DFT results

PBEsol run on Al1 B1 N2 (P-4m2) finished: volume = 8 Å³ per atom
PBEsol run on D03 Mn3Ga (Fm-3m) (remark: not the ground state) finished: volume = 11 Å³ per atom
r2SCAN run on ordered Mg0.75Zn0.25O (Imm2), 12 GPa finished: longest distance from Zn to its first shell of neighbours = 2.109 Å, change in volume = -6.865 %
SCAN+rVV10 run on Ge1 Si5 Sn6 (Cm) (remark: doubtful: it includes the strain energy of another functional's geometry) finished: energy of mixing from SnGe and SnSi in the Imm2 structure = 7.387 meV/atom
PBEsol run on Ir1 Si1 Ta1 (F-43m) finished: volume = 17 Å³ per atom [experiment: Ir1 Si1 Ta1 (Pnma): volume = 14.64 Å³/atom (diffraction)]
EAM (force field) run on Mo5 Ta1 (Cmmm), (001) in-plane biaxial strain of -1% (remark: without LO-TO splitting) finished: top optical phonon = 273 cm⁻¹
r²SCAN-L run on Al1 Ge3 Sr2 (P-6m2) finished: volume = 25 Å³ per atom
B3PW91 run on Ga2 Te3 (P21/m) finished: computed band gap = 0.9 eV [experiment: Ga2 Te3 (sphalerite, F-43m): band gap = 1.35 eV (298 K)]